- Cs4CuNiF8 in P4/mmm: r2SCAN maximum local spin moment 1.780 μB
- ordered WS0.75Se1.25 in P3m1, +2.25% strain along the [0001] axis, no transverse cell relaxation: rev-vdW-DF2 electron effective mass 0.44 m0
- SnGe4 in R3m, +2.4% biaxial strain in the (010) plane: SCAN average volume per atom 26.2 Å³ per atom
- PbMgS2 in P3m1: PET-OMat-S (machine-learned potential) (remark: without LO-TO splitting) highest-frequency Γ mode without LO–TO splitting 308 cm⁻¹
- Pt2NiCu3 in Cm, -1% (001) biaxial strain: SevenNet-0 (machine-learned potential) E_strained − E_unstrained 2.733 meV atom⁻¹, average in-plane stress (tensile positive) -3.453 GPa
- ordered InP0.25As0.75 in R3m: PBEsol cell parameter a 4.271 Å, c-axis lattice parameter 41.81 Å, calculated density 5.392 g/cm^3, mean NN distance 2.602 Å, shortest bond length from In to its first coordination sphere 2.552 Å, longest In bond length in the first coordination shell 2.638 Å
- trigonal selenium in P3_221: LDA bulk modulus 39 GPa [experimental value: bulk modulus = 9.1 GPa (hexagonal, 298 K)]
- LuCo4P2 in P4_2/mnm: SevenNet-l3i5 (machine-learned potential) bulk modulus 193 GPa
- NaVPO5 in C2/c, opposite spins on successive (001) layers: PBEsol total magnetic moment per atom 0.00 μB per atom
- Mg2TiSiO6 in R3, +1% uniaxial strain along [0001]: r2SCAN theoretical minimum direct energy gap 3.837 eV
- MoSiC2 in P3m1, +2.4% (10-10) biaxial strain: LDA density of states N(E) averaged over approximately EF ± 0.2 eV 0.407 states/eV per atom, E_strained − E_unstrained 16.89 meV atom⁻¹, average in-plane stress (tensile positive) 10.62 GPa
- KCuH2O2 in Pm: SevenNet-0 (machine-learned potential) formation energy -0.94 eV per atom
- In2GaAlO6 in Cm, -1.2% [100] uniaxial strain: MACE-MPA-0 (machine-learned potential) average volume per atom 12.0 Å³ per atom
- SnSeTe, 2D form: PBEsol density of states N(E) averaged over approximately EF ± 0.2 eV 0.665 states/eV per atom
- MgZn2O3 in P3m1, -3% strain along the [1-100] axis, no transverse cell relaxation: PET-OMAD-S+D3(BJ) (machine-learned potential) E_strained − E_unstrained 6.608 meV atom⁻¹, uniaxial stress (+ tensile, − compressive) -6.162 GPa
- Sn2GeSiO8 in Cmmm, -1.5% biaxial strain in (010), no Poisson relaxation: PBEsol (remark: without LO-TO splitting) highest-frequency Γ mode without LO–TO splitting 841 cm⁻¹
- Ba2NiCrO6 in P4/mmm: CHGNet 0.3.0 (machine-learned potential) (remark: doubtful: it relaxed to a cell whose proportions differ from the given one's by over 8%) softest optical mode frequency at q = 0 (negative if unstable) -208.1 cm⁻¹
- Ba2NbSnO6 in P4/mmm, +0.75% (001) biaxial strain: MACE-MPA-0 (machine-learned potential) average volume per atom 14.9 Å³ per atom
- LuLaIr6B4 in P6/mmm, +3% uniaxial strain along [0001]: PBE (remark: doubtful) E_strained − E_unstrained 10.01 meV atom⁻¹
- cubic strontium fluoride in Fm-3m, +2% biaxial strain in (110), no Poisson relaxation: GW (G0W0 from PBE) theoretical energy gap 9.96 eV
- YSc2InN4 in P2/m: PET-MAD-S 1.6 (machine-learned potential) average volume per atom 12.5 Å³ per atom
- Zn2SSe in P3m1, -0.75% uniaxial strain along [0001]: Stillinger-Weber (force field) E_strained − E_unstrained 0.419 meV atom⁻¹, uniaxial stress (+ tensile, − compressive) -0.932 GPa
- ordered Ga0.25Al0.75Sb in I-42m: LDA average volume per atom 28.6 Å³ per atom
- Mn3PdN antiperovskite: PBEsol (remark: not the ground state) average volume per atom 11.5 Å³ per atom [experimental value: volume = 12.60 Å³/atom (diffraction)]